BaSrMg2Ta2N6 (Amm2) by HSE06 hybrid DFT → calculated band gap 2.67 eV
CO$_{4}$Si$_{3}$ (C2/c) by DD-RSH-CAM → calculated band gap 9.34 eV
anti-Ruddlesden-Popper OSb$_{2}$Sr$_{4}$ (I4/mmm) by the study of doping limits (r2SCAN, against HSE06's band edges) → p-type doping limit above the valence-band top -0.32 eV, n-type doping limit below the conduction-band bottom -0.54 eV
OSr (R3m) by r2SCAN meta-GGA → magnetic moment 0.00 μB per atom
STa$_{2}$ (Pbcm) by r2SCAN meta-GGA → bulk modulus 159 GPa
Ga$_{2}$Os$_{3}$Sb$_{5}$ (I$\bar{4}$3m) by HSE06 hybrid DFT → calculated band gap 0.84 eV
Sc9Al (P-6m2) by r2SCAN meta-GGA → density 2.96 g/cm³, energy above competing phases 89 meV/atom, cohesive energy 4.01 eV/atom, states at Fermi level 0.83 per eV per atom
cubic O$_{3}$Sc$_{2}$ by r2SCAN meta-GGA → volume 11.9 Å³ per atom; vs experiment: volume 11.92 Å³/atom (diffraction)
AsKZn (P6$_{3}$/mmc) by r2SCAN+rVV10 → volume 25.7 Å³ per atom; vs experiment: volume 26.43 Å³/atom (diffraction)
Al$_{2}$BeO$_{4}$ (Fd$\bar{3}$m), (310)-oriented surface by r2SCAN meta-GGA (remark: may be polar) → surface energy 2.09 J/m²
BeS$_{2}$Zn (Pmc2$_{1}$) by r2SCAN meta-GGA → volume 16.9 Å³ per atom
KSi$_{6}$W$_{3}$ (P4/nmm), spin polarisation off by r2SCAN+rVV10 → density 6.43 g/cm³, cohesive energy 5.55 eV/atom, states at Fermi level 0.604 per eV per atom
La$_{2}$NS (R$\bar{3}$m) by DFT (PBEsol) → density 6.38 g/cm³, energy above competing phases 2 meV/atom, states at Fermi level 0.39 per eV per atom
Sc3HfN (P3m1), (0001) surface by r2SCAN meta-GGA → surface energy 1.32 J/m²
Cu$_{2}$Mo$_{3}$Ni$_{2}$O$_{12}$ (Pnma) by r2SCAN+U → volume 12.4 Å³ per atom
AgCuMgSiTe$_{4}$ (I$\bar{4}$) by r2SCAN+rVV10 → Young's modulus 47 GPa
SrPt4P6 (R-3) by r2SCAN meta-GGA → calculated band gap 0.90 eV
NaO$_{4}$Ru (I4$_{1}$/a), neutral O-site vacancy, μ_O at the O-rich limit by r2SCAN meta-GGA → formation energy 0.91 eV
BaRh2Bi2 (P21/m), (10-3) surface by r2SCAN+rVV10 → surface energy 0.94 J/m²
BaSnAs2 (C2/c) by r2SCAN meta-GGA → electronic permittivity by r2SCAN 10.16
Mg19Sb13 (P2/m) by r2SCAN+rVV10 → bulk modulus 22 GPa
AuLaO (P4/nmm) by r2SCAN meta-GGA → calculated band gap 0.49 eV
CaC2-type BaO$_{2}$ by r2SCAN meta-GGA → density 5.64 g/cm³, energy above competing phases -191 meV/atom, cohesive energy 4.64 eV/atom; vs experiment: density 5.43 g/cm³ (tetragonal)
BaBi$_{2}$Nb$_{3}$O$_{12}$Tl (R32) by r2SCAN meta-GGA → density 6.10 g/cm³, cohesive energy 5.62 eV/atom